crystal & space group & system & method & remark & result & experiment \\
\hline
As$_2$Se$_3$ (diarsenic triselenide) & #12 & uniaxial [001] strain of +2% & PBE+D3(BJ) & - & mean atomic volume 23.1 Å^3/atom & unstrained As2Se3 (C2/m): volume = 23.13 Å³/atom (diffraction) \\
ordered W$_{0.75}$Mo$_{0.25}$O$_3$ & #75 & - & PET-OMat-S (machine-learned potential) & without LO-TO splitting & top zone-centre optical mode 1005 cm⁻¹ & - \\
lithium silver magnesium telluride (LiAgMgTe$_2$) & #12 & - & PET-OMat-S (machine-learned potential) & - & mean atomic volume 29.5 Å^3/atom & - \\
tin lead silicide (Sn$_2$PbSi) & #25 & uniaxial [010] strain of +1.5% & PBE+D3 & - & average DOS within approximately ±0.2 eV of the Fermi level 0.093 states/eV per atom & - \\
AuCu3-type In$_3$Y & - & - & GGA-PBEsol & - & mean atomic volume 23.6 Å^3/atom & volume = 24.33 Å³/atom (diffraction) \\
ordered Al$_{0.75}$Ga$_{0.25}$N & #221 & external pressure of 16 GPa & GGA-PBEsol & - & frequency of the lowest Γ-point optical mode (negative values denote imaginary frequencies) 240.2 cm⁻¹ & - \\
SiGeO4 & Cmmm & - & SCAN & - & mean atomic volume 8.5 Å^3/atom & - \\
ordered Ta$_{0.75}$Nb$_{0.25}$N & #15 & - & GGA-PBEsol & - & computed bandgap 0.00 eV & - \\
CuFeSe$_2$ (copper iron diselenide) & #156 & ε$_{biax}$ = -1.5% in the (0001) plane & PET-OMat-S (machine-learned potential) & - & mean atomic volume 21.0 Å^3/atom & unstrained CuFeSe2 (P-42c): volume = 21.12 Å³/atom (diffraction) \\
TiO2-II & Pbcn & - & PET-OMat-S (machine-learned potential) & - & Hill-averaged shear modulus G$_H$ 79.57 GPa; Young's modulus E in the Hill approximation 210.8 GPa; VRH Poisson's ratio 0.325; longitudinal sound velocity v$_l$ (polycrystalline) 8.536 km s⁻¹; polycrystalline shear wave velocity 4.351 km s⁻¹; Debye temperature derived from elastic moduli 662.5 K & TiO2 (P42/mnm): longitudinal speed of sound = 9.26 km/s (Voigt-Reuss-Hill average of measured elastic constants); TiO2 (phase not stated): Young's modulus = 293 GPa, Poisson's ratio = 0.268 (single crystal); TiO2 (rutile, P42/mnm): shear modulus = 112.4 GPa (ultrasonic), transverse speed of sound = 5.04 km/s (isotropic polycrystalline average), Debye temperature = 752 K (350 to 700 K, calorimetric, average from high-temperature heat capacity, heat capacity Debye fit) \\
lead zirconium tin oxide (Pb$_2$ZrSnO$_6$) & #123 & - & r²SCAN & - & formation energy per atom -2.16 eV/atom & - \\
HfGeTi2O8 & P2 & +2.4% biaxial strain in the (001) plane, other dimensions held & GLLB-SC & - & computed bandgap 4.82 eV & - \\
intermetallic Fe$_2$CoNi & #123 & - & GGA-PBE & - & cell parameter a 2.914 Å; ρ 8.207 g/cm^3; mean nearest-neighbour distance 2.471 Å & - \\
BiSbSeTe2 & - & sheet & vdW-DF & doubtful & electron affinity χ 4.51 eV & - \\
titanium niobium nitride (TiNbN$_2$) & #123 & - & LAK & - & average DOS within approximately ±0.2 eV of the Fermi level 0.449 states/eV per atom & - \\
zirconium molybdenum sulfide (ZrMoS$_4$) & #187 & uniaxial [11-20] strain of +0.75% & PBE+D3(BJ) & - & computed bandgap 0.00 eV & - \\
platinum nickel germanide (PtNi$_3$Ge$_4$) & #26 & uniaxial [100] strain of +3% & WC & - & average DOS within approximately ±0.4 eV of the Fermi level 0.319 states/eV per atom; σ$_{uniaxial}$ (tensile > 0) 2.483 GPa & - \\
In6GaP5As2 & I4mm & +1.6% biaxial strain in the (001) plane & r²SCAN & - & mean atomic volume 21.3 Å^3/atom & - \\
cobalt copper cadmium nitride (Co$_3$Cu$_3$Cd$_2$N$_2$) & #115 & ε$_{biax}$ = +1.6% in the (001) plane & PET-OMat-S (machine-learned potential) & - & mean atomic volume 12.1 Å^3/atom & - \\
cubic tungstia & - & - & GGA-PBE & - & formation energy per atom -2.09 eV/atom & formation enthalpy = -843 kJ/mol (ReO3 type) \\
intermetallic YPb$_3$ & #221 & - & DFT-LDA & - & mean atomic volume 26.4 Å^3/atom & volume = 28.05 Å³/atom (diffraction) \\
intermetallic Ti$_2$Ru$_3$Al$_3$ & #115 & - & rev-vdW-DF2 & - & computed bandgap 0.00 eV & - \\
FeCo2Ni & P4/mmm & - & GGA-PBEsol & - & magnetization M 1.58 Bohr magnetons per atom & - \\
Ti2Ni2InP & R3m & - & PET-OMat-S+D3(BJ) (machine-learned potential) & - & mean atomic volume 15.1 Å^3/atom & - \\
half-Heusler titanium cobalt antimonide & - & external pressure of 4 GPa & MACE-MPA-0 (machine-learned potential) & without LO-TO splitting & top zone-centre optical mode 242 cm⁻¹ & TiCoSb (half-Heusler, F-43m) at ambient pressure: highest zone-centre phonon = 264 cm⁻¹ (300 K, Raman spectroscopy) \\
K4PtNiH4 & P4/mmm & -3% uniaxial strain along [110] & GGA-PBEsol & - & mean atomic volume 19.0 Å^3/atom & - \\
ordered CrSe$_{0.5}$Te$_{0.5}$ & #99 & - & LDA (VWN) & - & magnetization M 0.10 Bohr magnetons per atom & - \\
WTeO$_6$ & #99 & - & r²SCAN & - & CBM effective mass 0.31 m_0 & - \\
chromium tantalum nitride (CrTaN$_2$) & #123 & spins antiparallel between neighbouring (110) planes & TPSS & doubtful: it includes the strain energy of another functional's geometry & energy relative to the FM-initialized state -24.71 meV per Cr atom & - \\
W3MoS8 & Imm2 & +2% biaxial strain in the (010) plane & PBE+D3(BJ) & - & computed minimum direct band gap 1.450 eV & Mo0.25W0.75S2 (alloy, P63/mmc): band gap = 2.27 eV (1 layer, 300 K, scanning tunnelling spectroscopy) \\
TiSi$_2$O$_6$ & #21 & - & HSE & - & computed bandgap 6.02 eV & - \\
zinc blende ZnS & #216 & - & Stillinger-Weber (force field) & - & mean atomic volume 19.7 Å^3/atom & volume = 19.84 Å³/atom (diffraction) \\